Computed values

At the r2SCAN meta-GGA level, orthorhombic Ti8CN7 (space group No. 65) ((001)-plane biaxial strain: +3%, cell clamped out of plane) shows an average distance from each atom to its closest neighbor of 2.125 Å, a shortest C–neighbor distance in the first coordination shell of 2.125 Å and a maximum first-shell C–neighbour separation r_max of 2.157 Å. According to DFT (PBE), Ti3CN2 (space group P-3m1) (+1.5% biaxial strain in the (11-20) plane) has an E_strain of 7.578 meV/atom and a half-trace of the in-plane stress tensor (compression negative) of 8.114 GPa. At the DFT (PBEsol) level, monoclinic TiTaVSi6 (space group No. 3) shows a mean density of states in a window of roughly ±0.2 eV centred on E_F of 0.297 states/eV per atom. At the DFT-LDA level, trigonal PbGe3 (space group No. 156) (at the lattice parameters of SnGe3) (remark: doubtful: differences from other cells or methods may come from unequal k-meshes, smearings or other settings; without LO-TO splitting) shows a maximum zone-center phonon frequency (no LO-TO splitting) of 275 cm-1. According to DFT (PBEsol), Sr2SnZrO6 (space group P4/mmm) has an average volume per atom of 13.8 Å³/atom. According to revTPSS, monoclinic ordered Ba0.5Sr0.5TiO3 (space group No. 6) (+3% axial strain in the [100] direction) has a computed lowest direct band-gap energy E_dir of 2.572 eV. Experimentally, Ba0.5Sr0.5TiO3 (alloy, Pm-3m) has a smallest direct gap of 3.96 eV (film, optical transmittance). According to DFT (PBE), β-tungsten monoboride has a mean density of states in a window of roughly ±0.2 eV centred on E_F of 0.410 states/eV per atom and a mean Fermi velocity ⟨v_F⟩ of 6.550 10⁵ m/s. At the PW91 level, orthorhombic CoPdGe2 (space group No. 31) (+1.5% axial strain in the [100] direction) shows an average volume per atom of 15.1 Å³/atom.